First-principles data

We ran PBEsol on Mg3CdO4 (space group Pmm2) and found that its mean atomic volume is 12.3 Å³/atom. When MgNb2O6 (space group Amm2) is calculated with r²SCAN, the mean atomic volume is 17.0 Å³/atom. As measured, MgNb2O6 (Pbcn) has a volume of 11.31 Å³/atom (diffraction). When B2NP (space group #31) is calculated with PBEsol, the mean atomic volume is 8.6 Å³/atom. We ran r²SCAN on ScSb3S6 (space group #148) and found that its mean atomic volume is 26.4 Å³/atom. We ran SevenNet-l3i5 (machine-learned potential) on Ca2Ga2O5 (space group #69) and found that its mean atomic volume is 12.7 Å³/atom. When InAsS3 (space group #12) is calculated with HSE06+D3(BJ), the mean atomic volume is 21.4 Å³/atom. When Ca2PtAu (space group P4/mmm) is calculated with r²SCAN, the mean atomic volume is 22.2 Å³/atom. When ordered Si0.5Sn0.5 (space group #51) (at 4 GPa) is calculated with PBEsol, the mean atomic volume is 25.1 Å³/atom. We ran PET-OMat-S (machine-learned potential) on In5NAs4 (space group #44) and found that its mean atomic volume is 26.4 Å³/atom. When CuGaI4 (space group #82) is calculated with CHGNet 0.3.0+D3(BJ) (machine-learned potential) (remark: doubtful: it relaxed to a cell whose proportions differ from the given one's by over 8%), the mean atomic volume is 33.7 Å³/atom. When it is measured, the volume is 35.91 Å³/atom (diffraction). When Fr2MnI4Cl2 (space group #139) is calculated with r²SCAN, the mean atomic volume is 40.5 Å³/atom. We ran HSE12+SOC on ordered Cd0.25Hg0.75Se0.75Te0.25 (space group #160) and found that its mean atomic volume is 30.3 Å³/atom. When At2Br (space group #5) is calculated with LDA, the mean atomic volume is 39.4 Å³/atom. When KAgTiF6 (space group #149) is calculated with PBEsol, the mean atomic volume is 17.4 Å³/atom. When RhPdAg4 (space group Pmmm) is calculated with AM05, the mean atomic volume is 15.6 Å³/atom. We ran SG4 on Ca2Zn3Al (space group #8) and found that its mean atomic volume is 20.7 Å³/atom.